MgBe2N2 [P-3m1] by r²SCAN → shear modulus 182 GPa, Young's modulus 418 GPa
MnFeIn2O6 [Pmmn] by r2SCAN+U → shear modulus 74 GPa, Young's modulus 195 GPa
Fe2O3 [P-6m2] by r2SCAN+U → shear modulus 21 GPa, Young's modulus 59 GPa [measured: Fe2O3 (R-3c): Young's modulus = 228 GPa (298 K); Fe2O3 (hematite, R-3c): shear modulus = 92.8 GPa (isotropic mean value for mineral)]
In2Te3 [Cc, monoclinic] by r2SCAN+rVV10 → shear modulus 14 GPa, Young's modulus 34 GPa
Mg2SiO4 [Imma, orthorhombic] by r²SCAN → shear modulus 94 GPa, Young's modulus 240 GPa [measured: Mg2SiO4 (orthorhombic, Pnma): Young's modulus = 201 GPa (polycrystal, 293 K); Mg2SiO4 (wadsleyite (β)): shear modulus = 114 GPa (single crystal, 298 K, isotropic aggregate value)]
MgIn2As2 [R-3m, rhombohedral] by r2SCAN+rVV10 → shear modulus 29 GPa, Young's modulus 75 GPa
LiSi2O3N [Pc, monoclinic] by r²SCAN → shear modulus 57 GPa, Young's modulus 132 GPa
Pb2SbF [R-3m, rhombohedral] by r2SCAN+rVV10 → shear modulus 20 GPa, Young's modulus 53 GPa
calcite-type ScBO3 [R-3c] by r²SCAN → shear modulus 86 GPa, Young's modulus 222 GPa
Fe2Co [I4/mmm, tetragonal] by r²SCAN → shear modulus 105 GPa, Young's modulus 268 GPa
V3O7 [C2/c, monoclinic] by r²SCAN → shear modulus 54 GPa, Young's modulus 142 GPa
TeSeO6 [R-3, rhombohedral] by r2SCAN+rVV10 → shear modulus 134 GPa, Young's modulus 304 GPa
Ac2Mo2O7 [I41/a, tetragonal] by r2SCAN+U → shear modulus 74 GPa, Young's modulus 194 GPa
LiTi2VN4 [I-4m2, tetragonal] by r²SCAN → shear modulus 184 GPa, Young's modulus 442 GPa
O1-CoO2 by r2SCAN+U → shear modulus 35 GPa, Young's modulus 86 GPa
CsIBr2 [Pnma] by r2SCAN+rVV10 → shear modulus 5 GPa, Young's modulus 14 GPa
Cs2ZnSn [Cmcm, orthorhombic] by r²SCAN → shear modulus 4 GPa, Young's modulus 11 GPa
Ni4B3 [Pnma, orthorhombic] by r²SCAN → shear modulus 118 GPa, Young's modulus 310 GPa
VMn3Co8Si4 [Pm-3m, cubic] by r²SCAN → shear modulus 126 GPa, Young's modulus 319 GPa
Nb2W3Mo4 [P-3m1, trigonal] by r²SCAN → shear modulus 121 GPa, Young's modulus 315 GPa
Cs4SnTe4 [P-43m, cubic] by r2SCAN+rVV10 → shear modulus 5 GPa, Young's modulus 13 GPa
Ba4MgScRuMoO12 [Pmmn, orthorhombic] by r2SCAN+U+rVV10 → shear modulus 93 GPa, Young's modulus 232 GPa
TiCoB4 [Cmmm, orthorhombic] by r²SCAN → shear modulus 167 GPa, Young's modulus 413 GPa
Co2SbTe [P-6m2] by r²SCAN → shear modulus 52 GPa, Young's modulus 129 GPa
Ti4CrMnInAl [Pmm2, orthorhombic] by r²SCAN → shear modulus 59 GPa, Young's modulus 149 GPa
Zn3PoO6 [R3, rhombohedral] by r²SCAN → shear modulus 48 GPa, Young's modulus 131 GPa
Rh3CuAl4 [P4/mmm, tetragonal] by r²SCAN → shear modulus 105 GPa, Young's modulus 267 GPa
TiVFe2Ru4 [P4/mmm, tetragonal] by r²SCAN → shear modulus 114 GPa, Young's modulus 296 GPa
MgSc2ZrO6 [Ibca, orthorhombic] by r²SCAN → shear modulus 80 GPa, Young's modulus 208 GPa
Nb5Co3 [Im-3m, cubic] by r²SCAN → shear modulus 77 GPa, Young's modulus 202 GPa
NiCoAlO4 [I-42d, tetragonal] by r²SCAN → shear modulus 104 GPa, Young's modulus 272 GPa
MgMn3Ni4 [P4/mmm, tetragonal] by r²SCAN → shear modulus 80 GPa, Young's modulus 201 GPa